Calculated properties

## zinc-blende MnTe(1 1 0) surface
r2SCAN+rVV10 results
ionization potential: 5.81 eV
lab value: MnTe (P63mc): ionisation energy = 5 eV (film, UPS work function plus XPS valence-band maximum)

## Ti<sub>3</sub>Te<sub>7</sub> [P-3]
r2SCAN+rVV10 results
volume: 27.9 Å³ per atom

## Ba<sub>3</sub>Sb<sub>2</sub> [Pnma]
r2SCAN+rVV10 results
bulk modulus: 27 GPa

## CuHg<sub>3</sub>AlO<sub>5</sub> [P2<sub>1</sub>]
r2SCAN+rVV10 results
density: 8.88 g/cm³
energy above competing phases: 30 meV/atom
cohesive energy: 3.63 eV/atom

## ZrSnW<sub>2</sub>N<sub>6</sub> [P-3]
r2SCAN+rVV10 results
net magnetic moment: 0.00 μB per atom

## Ga2C2ON4 [P1]
r2SCAN+rVV10 results
density: 2.99 g/cm³
energy above competing phases: 97 meV/atom
cohesive energy: 5.36 eV/atom
states at Fermi level: 0.01 per eV per atom

## Co<sub>2</sub>NbSi [Cm]
DFT (r2SCAN) results
density: 8.05 g/cm³
energy above competing phases: 110 meV/atom
cohesive energy: 5.55 eV/atom
states at Fermi level: 0.62 per eV per atom

## Th2TiWN6 [R3], no spin
DFT (r2SCAN) results
density: 10.23 g/cm³
cohesive energy: 6.87 eV/atom

## Mn<sub>2</sub>GeO<sub>5</sub> [C2/c]
r2SCAN+U results
remark: not an altermagnet
spin polarisation of a current along its best direction: 0.00 %
largest altermagnetic splitting: 0.00 eV
mean altermagnetic splitting: 0.000 eV

## Zn<sub>2</sub>BeIn<sub>4</sub>Te<sub>9</sub>(1 0 -3) surface [C2]
r2SCAN+rVV10 results
ionization potential: 5.38 eV

## Zr<sub>3</sub>Cu<sub>5</sub> [I4/mmm]
DFT (r2SCAN) results
formation energy: -0.08 eV per atom

## Hf<sub>3</sub>Ni<sub>2</sub>Si<sub>3</sub> [Cmcm]
DFT (r2SCAN) results
density: 10.16 g/cm³
energy above competing phases: -1 meV/atom
cohesive energy: 6.20 eV/atom
states at Fermi level: 0.40 per eV per atom
lab value: density = 9.97 g/cm³ (orthorhombic, X-ray density, X-ray diffraction)

## spinel CdCr<sub>2</sub>Se<sub>4</sub>
r2SCAN+rVV10 results
largest atomic moment: 2.94 μB
magnetisation: 0.45 T
lead of parallel spins over the best other order: 17 meV per magnetic atom
lab value: saturation magnetisation = 0.45 T (extrapolated to 0 K)

## SrZn<sub>2</sub>O(TeO<sub>3</sub>)<sub>2</sub> [R32]
DFT (r2SCAN) results
net magnetic moment: 0.00 μB per atom

## Ba<sub>3</sub>Cr<sub>2</sub>MnRu<sub>3</sub>H<sub>18</sub> [Cc]
DFT (r2SCAN) results
shear modulus: 27 GPa
Young's modulus: 69 GPa

## Cs2S [P63/mmc], (11-22) surface
r2SCAN+rVV10 results
surface energy: 0.15 J/m²

## TaVSbTe<sub>6</sub> [P-31c]
r2SCAN+rVV10 results
net magnetic moment: 0.00 μB per atom

## LiFe<sub>3</sub>Hf<sub>2</sub>V<sub>2</sub>O<sub>12</sub> [R3]
r2SCAN+U results
formation energy: -2.53 eV per atom

## Ba<sub>2</sub>WPN<sub>5</sub> [P2<sub>1</sub>]
DFT (r2SCAN) results
density: 5.88 g/cm³
energy above competing phases: 78 meV/atom
cohesive energy: 5.31 eV/atom

## ThZr<sub>5</sub>Ni<sub>2</sub> [P2<sub>1</sub>/m]
DFT (r2SCAN) results
theoretical band gap: 0.00 eV

## YRhO3 [Pnma]
r2SCAN+rVV10 results
volume: 11.3 Å³ per atom

## Zr3CO4 [Cmcm]
r2SCAN+rVV10 results
density: 5.05 g/cm³
energy above competing phases: 152 meV/atom
cohesive energy: 7.59 eV/atom

## CaMgMnN<sub>2</sub> [P-3m1]
hybrid DFT (HSE06) results
formation energy: -0.71 eV per atom

## NaFeMoO5 [C2/c]
hybrid DFT (HSE06) results
theoretical least direct gap: 2.94 eV
theoretical band gap with spin-orbit coupling: 2.90 eV